DFT results

According to DFT (PBEsol), PtNi<sub>3</sub>Si<sub>4</sub> (Pm, No. 6) (+1% isotropic strain within the (001) plane) has a longest distance from Ni to its first shell of neighbours of 2.749 Å and a strain normal to the (001) plane of -1.058 %.

At the r2SCAN meta-GGA level, NaBaSnBiO6 (F-43m) (remark: doubtful) shows a density of states within about 0.2 eV of the Fermi level of 0.093 states/eV per atom.

At the MACE-MPA-0 (machine-learned potential) level, W2MoN3 (P-6m2) shows an energy of formation of -0.32 eV per atom.

At the DFT (PBEsol) level, InAlSb2 (R3m) shows a density of 5.018 g/cm³, a mean distance to the nearest neighbour of 2.706 Å, a lattice constant a of 4.485 Å, a lattice constant c of 21.96 Å and a shortest distance from In to another atom of 2.783 Å.

At the CHGNet 0.3.0 (machine-learned potential) level, cubic NaBaTiBiO6 (No. 216) shows a volume of 13.8 Å³ per atom.

According to HSE06@PBE, perovskite barium zirconium sulfide (Pnma, No. 62) (-1.5% isotropic strain within the (010) plane) has a calculated smallest direct gap of 2.036 eV. As measured, unstrained BaZrS3 (Pnma) has a band gap of 1.92 eV (single crystal, 295 K, band-to-band photoluminescence).

At the r2SCAN meta-GGA level, CdZnSe<sub>2</sub> (P3m1, No. 156) (in the CdZnS<sub>2</sub> lattice) shows a mean distance to the nearest neighbour of 2.409 Å and a mean distance from the Se site to its 4 nearest neighbours of 2.445 Å.

According to PBEsol+D3(BJ)-ATM, LiOH (P4/nmm) (-2.4% uniaxial strain along [110]) has a static permittivity of 8.6.

According to r2SCAN meta-GGA, SiSI<sub>2</sub> (C2/m, No. 12) (remark: doubtful: it includes the strain energy of another functional's geometry) has an energy of formation of -0.07 eV per atom.

According to r2SCAN meta-GGA, Sb2TeSe (P3m1) (remark: doubtful: the gap is so narrow that the bands may be crossed or inverted) has a calculated smallest direct gap of 0.060 eV.

At the RPBE level, CsC8 (Fddd) (remark: doubtful) shows a density of states within about 0.4 eV of the Fermi level of 0.184 states/eV per atom.

At the HSE03 level, InSe (P63/mmc) (on the lattice of InTe) shows a calculated band gap of 0.00 eV. Experimentally, unstrained InSe (phase not stated) has a band gap of 1.2 eV (approximate).

According to PET-OMat-S (machine-learned potential), PbCdSeTe (R3m, No. 160) (uniaxial strain ε = -0.8% along [0001]) has an energy relative to the unstrained cell of 0.241 meV/atom and a uniaxial stress, positive in tension of -0.368 GPa.

According to DFT (PBE), MoCrB<sub>2</sub> (I4<sub>1</sub>md, No. 109) has a lattice constant a of 3.030 Å, a lattice constant c of 16.44 Å, a density of 7.462 g/cm³ and a mean distance to the nearest neighbour of 2.031 Å.

At the EAM (force field) level, FePtNi<sub>2</sub> (Pmm2, No. 25) (-4.5% isotropic strain within the (001) plane) shows an energy relative to the unstrained cell of 25.77 meV/atom and a mean in-plane stress, positive in tension of -9.021 GPa.

At the r2SCAN meta-GGA level, Sr<sub>2</sub>HgB<sub>2</sub>O<sub>6</sub> (R-3m, No. 166) (-3% equibiaxial strain in (0001), other strain components zero) shows an energy relative to the unstrained cell of 25.01 meV/atom and a mean in-plane stress, positive in tension of -10.44 GPa.